compound; symmetry; case; method; remark; result; experimental value
AlTi2Hf2N3; P6_3/mmc; under biaxial strain of +1% in the (0001) plane; DFT (PBE); -; volume 12.8 Å³/atom; -
ZrHf3O8; P-4m2; under biaxial strain of +2.4% in the (001) plane; RPBE; doubtful; hole mass (harmonic mean over directions) 1.448 m_e; -
LuScLa2O6; P4/mmm; -; DFT (PBE); -; lowest optical phonon at the zone centre (negative if imaginary) -206.8 cm⁻¹; -
LiTaO3; R-3c; -2.25% uniaxial strain along [1-100]; hybrid DFT (HSE06); -; computed band gap 4.77 eV; unstrained LiTaO3 (R3c): band gap 4.53 eV (powder, diffuse reflectance)